Sc3GaN4 (scandium gallium nitride) (R-3m) | PET-OMAD-S (machine-learned potential) | Tr(κ_L)/3 at room temperature: 9.860 W/m-K | basal-plane (⊥ c) lattice thermal conductivity at room temperature: 12.19 W/m-K | c-axis lattice thermal conductivity at room temperature: 5.193 W/m-K | average lattice thermal conductivity of the isotopically pure crystal at room temperature: 9.894 W/m-K
BeTe (F-43m), at 2 GPa | GFN1-xTB (tight binding) | volume per atom: 21 Å^3/atom
hexagonal InN, under 5 GPa pressure | LDA (VWN) | computed E_gap: 0.0 eV [experiment: InN (P63mc) at ambient pressure: band gap 0.7 eV (300 K, direct)]
L11 NiCu (R-3m) | DFT-LDA | ρλ figure of merit for basal-plane transport: 5.890 10⁻¹⁶ Ω m² | c-axis resistivity scaling figure of merit (ρ_0λ): 10.84 10⁻¹⁶ Ω m²
AlBP2 (R3m) | HSE06 hybrid DFT | computed E_gap: 1.2 eV
L12 AgAu3 (Pm-3m) | DFT (PBEsol) | computed E_gap: 0.0 eV
γ-TiAl, +3% equibiaxial strain in (001), other strain components zero | PET-MAD-S 1.6 (machine-learned potential) | lowest ω_opt(Γ) (< 0 if imaginary): 268.7 1/cm
ZnO (F-43m), +1.2% biaxial strain in the (001) plane | Tersoff (force field) (remark: without LO-TO splitting) | ω_max(Γ): 693 1/cm [experiment: ZnO (P63mc): highest zone-centre phonon 552 cm⁻¹ (the silent B1 mode, at 10 K, by inelastic neutron scattering, on a single crystal)]
Nb4CN3 (P4/mmm) | PET-OMAD-S (machine-learned potential) | volume per atom: 11 Å^3/atom
BaMg2As2 (barium magnesium arsenide) (C2/m) | PET-OMAD-S (machine-learned potential) | Voigt–Reuss–Hill shear modulus: 32.51 GPa | polycrystalline Young's modulus (Hill): 79.19 GPa | highest zone-center phonon frequency of the computed cell: 286.7 1/cm | isotropic Poisson ratio (VRH): 0.218 | speed of sound (longitudinal, polycrystalline): 4.628 km s⁻¹ | v_t (polycrystal): 2.780 km s⁻¹
rock-salt HfN (Fm-3m), under 20 GPa pressure | DFT (PBE) | volume per atom: 11 Å^3/atom [experiment: HfN (Fm-3m) at ambient pressure: volume 11.53 Å³/atom (diffraction)]
Al-Ru compound AlRu (P63/mmc) | r2SCAN meta-GGA | phonon contribution to the basal-plane electrical resistivity at room temperature: 22.54 μΩ·cm | c-axis ρ_e-ph at room temperature: 1.720 μΩ·cm | electron-phonon coupling constant λ: 0.338 | electronic mean free path at room temperature: 16.47 nm [experiment: AlRu (Pm-3m): resistivity 14.3 μΩ cm (polycrystal, 300 K, van der Pauw)]
AlBAs2 (P-4m2), biaxially strained by +2% in the (001) plane | r2SCAN meta-GGA (remark: doubtful) | CBM effective mass: 0.27 m_e
Ca-Cd compound CaCd (Pm-3m), in the SrCd lattice | DFT (PBE) | bulk elastic modulus: 14 GPa
ZrSiC2 (R3m) | DFT (PBEsol) (remark: without LO-TO splitting) | ω_max(Γ): 765 1/cm
Nb-Mo compound NbMo (Pm-3m) | DFT-LDA | bulk elastic modulus: 242 GPa
Au2S (gold sulfide) (Pn-3m), under 1 GPa pressure | r2SCAN meta-GGA | unit cell dimension a: 5.255 Å | volumetric mass density: 9.751 g/cm^3 | average distance from each atom to its closest neighbor: 2.275 Å | min. S–1NN distance: 2.275 Å | distance from sulfur to the furthest atom in its first coordination sphere: 2.275 Å | volume change: -1.209 % [experiment: Au2S (Pn-3m) at ambient pressure: a = 5.021 Å (diffraction); Au2S (cubic, Pn-3m) at ambient pressure: density 11 g/cm³ (298 K)]
LaRhSi3 (lanthanum rhodium silicide) (I4mm) | DFT (PBEsol) | volume per atom: 18 Å^3/atom
L12 MgAg3, -2.4% equibiaxial strain in (001), other strain components zero | DFT (PBEsol) | room-temperature resistivity: 3 μΩ·cm
half-Heusler LiZnAs (F-43m), biaxially strained by -1% in the (001) plane | DFT (PBEsol) (remark: without LO-TO splitting) | ω_max(Γ): 342 1/cm
CuAu-ordered GaAlN2 (P-4m2), biaxially strained by -0.5% in the (001) plane | DFT (PBEsol) | computed E_g (direct): 2.794 eV
beta-LiAg (Pm-3m) | r2SCAN meta-GGA (remark: without LO-TO splitting) | ω_max(Γ): 324 1/cm
Mg2SiO4 (Fd-3m), +1.6% equibiaxial strain in (001), other strain components zero | HSE06@PBE | computed E_gap: 6.6 eV [experiment: unstrained Mg2SiO4 (forsterite, Pnma): band gap 8.7 eV (300 K, normal-incidence specular reflectance)]
HgAl2S4 (mercury aluminum sulfide) (I-4) | DFT (PBEsol) | Voigt–Reuss–Hill shear modulus: 22.49 GPa | polycrystalline Young's modulus (Hill): 57.01 GPa | elastic stiffness constant C11: 58.93 GPa | elastic stiffness constant C12: 27.44 GPa | elastic stiffness constant C13: 34.04 GPa
B1 CaTe | PET-OMat-S (machine-learned potential) | volume per atom: 33 Å^3/atom [experiment: volume 31.93 Å³/atom (diffraction)]
dolomite CaMgC2O6 (R-3), -1% biaxial strain in the (0001) plane | DFT (PBEsol) | strain component in the direction normal to (0001): 1.141 %
TiW3 (Cmmm) | EAM (force field) | volume per atom: 16 Å^3/atom
Heusler TiCu2Al | DFT (PBEsol) | elastic stiffness constant C44: 109.4 GPa | isotropic Poisson ratio (VRH): 0.311 | speed of sound (longitudinal, polycrystalline): 6.077 km s⁻¹ | v_t (polycrystal): 3.183 km s⁻¹ | θ_D from the mean sound velocity: 448.2 K
Mo-Al compound MoAl2 (P6/mmm) | r2SCAN meta-GGA | volumetric mass density: 5.547 g/cm^3 | average distance from each atom to its closest neighbor: 2.586 Å | unit cell dimension a: 4.388 Å | cell length c: 2.692 Å | mean bond length between the Al site and its 3 nearest neighbours: 2.533 Å
nickeline (NiAs) (P63/mmc), biaxially strained by +1% in the (0001) plane | revPBE | average DOS within approximately ±0.2 eV of the Fermi level: 0.677 states/eV per atom | energy relative to the unstrained structure: 1.734 meV/atom | mean in-plane stress (negative in compression): 1.819 GPa
purple plague (AuAl2) | PET-OMat-S (machine-learned potential) (remark: without LO-TO splitting) | ω_max(Γ): 231 1/cm
Al2PSb (P-4m2) | r2SCAN+rVV10 | enthalpy of formation: -0.4 eV per atom